DFT-r2SCAN predicts that the (100) facet of FeGa4Al in I4/mcm has a work function Φ of 4.20 eV. DFT-r2SCAN gives the (100) facet of Hg2GeSiP4 in I-4 a surface energy γ of 0.76 J/m^2. HSE06 with spin-orbit coupling where it matters, over all directions predicts that Zr4Sb2O11 in C2/c has a conduction-band effective mass of 1.03 m_e. DFT-r2SCAN predicts that NbSn in P2_13 has a compression modulus of 141 GPa. r2SCAN, with a core hole predicts that BiSbTe3 in R3m (element: Sb) has an average Sb 3d5/2 core-electron binding energy (CEBE) in the core-hole approach of 528.63 eV and a ΔEB of Sb 3d5/2 (max − min over sites) of 0.00 eV. r2SCAN+rVV10 predicts that delafossite copper tantalum nitride has a magnetization M of 0.00 μB per atom. r2SCAN+U gives the (001) facet of KMn5(SeO3)6 in C2/c an adsorption energy E_ads of H2O on a surface metal or metalloid cation of -0.78 eV, an adsorption energy E_ads of NH3 on a surface metal or metalloid cation of -0.85 eV and an E_ads(H2O) − E_ads(NH3) on a metal or metalloid ion of 0.07 eV. DFT-r2SCAN predicts that the (10-1) surface of Ni5O6 in C2/m has a r2SCAN Ead(COOH) of -0.59 eV, a r2SCAN Ead(HCOO) of -0.88 eV and an E_ads(COOH) − E_ads(HCOO) (r2SCAN) of 0.294 eV. RPBE gives the (130) facet of thorium digermanide in Cmmm a ΔE_ads of undissociated N2 at the RPBE level of -0.23 eV. the study of doping limits (r2SCAN+rVV10, against HSE06's band edges) gives BeCdSn2As4 in I-42m an EC − EF at the n-type doping limit of -0.49 eV and a p-type pinning energy relative to the VBM of 0.01 eV. DD-r2SCANH with spin-orbit coupling gives TlScF6 in R-3 a DD-r2SCANH minimum direct gap minus fundamental gap of 0.27 eV. r2SCAN+rVV10 predicts that Na2GeS3 in P2_1/c has a rigidity modulus of 13 GPa and an elastic modulus (E) of 33 GPa. DFT-r2SCAN predicts that Pd5Au2Sb in I4/mmm has a compression modulus of 166 GPa. HSE06+D3 predicts that Zn2Te3O8 in C2/c has a theoretical direct gap Eg^dir of 4.84 eV, a theoretical band-gap energy (incl. SOC) of 4.77 eV, a D_calc of 5.75 g/cc and an E_compound − E_competing phases of -8 meV per atom. Experimentally, Zn2Te3O8 (C2/c) has a band gap of 3.75 eV (single crystal, optical absorption). r2SCAN+rVV10 predicts that In5Se8 in F-43m (remark: the magnetic order is undecided) has a maximum atomic magnetic moment μ_max of 0.07 μB, a saturation magnetic polarisation Js of 0.02 T and an abs(P(EF)) of 21 %. DFT-r2SCAN gives Ba3Si6O9N4 in P3 a self-trapping energy EST of a hole of 0.64 eV and a depth of the hole polaron level of 1.63 eV. DFT-r2SCAN predicts that the (310) facet of Zr5TiN6 in Cmcm has a surface energy γ of 2.07 J/m^2. the study of a defect (r2SCAN, along one configuration coordinate) gives Fe on V's site in zircon-type ScVO4 in I41/amd a full width at half maximum of the defect emission at room temperature of 0.64 eV and a Huang-Rhys factor of the defect of 13.4. a fit to the RPA's screening (on r2SCAN's bands) predicts that SrAg2Se2 in P-3m1 has an inverse screening length of 1.26 Å⁻¹. r2SCAN+rVV10 predicts that AgCuZnSnTe4 in I-4 has a ΔEf of -0.24 eV/atom. DFT-r2SCAN predicts that the (112) surface of Cu2CdSnS4 in I-4 (remark: may be polar) has a surface energy γ of 0.50 J/m^2. DFT-r2SCAN predicts that the (110) facet of LiSc4O5 in I4/m has a work function Φ of 2.67 eV. DFT-HSE06 gives Zn4Se3S in P-43m a magnetization M of 0.00 μB per atom. DFT-r2SCAN predicts that Cs2Ga2Sb2O7 in P-3m1 has a D_calc of 4.72 g/cc, an E_compound − E_competing phases of -35 meV per atom and a crystal binding energy relative to isolated atoms of 4.28 eV/atom.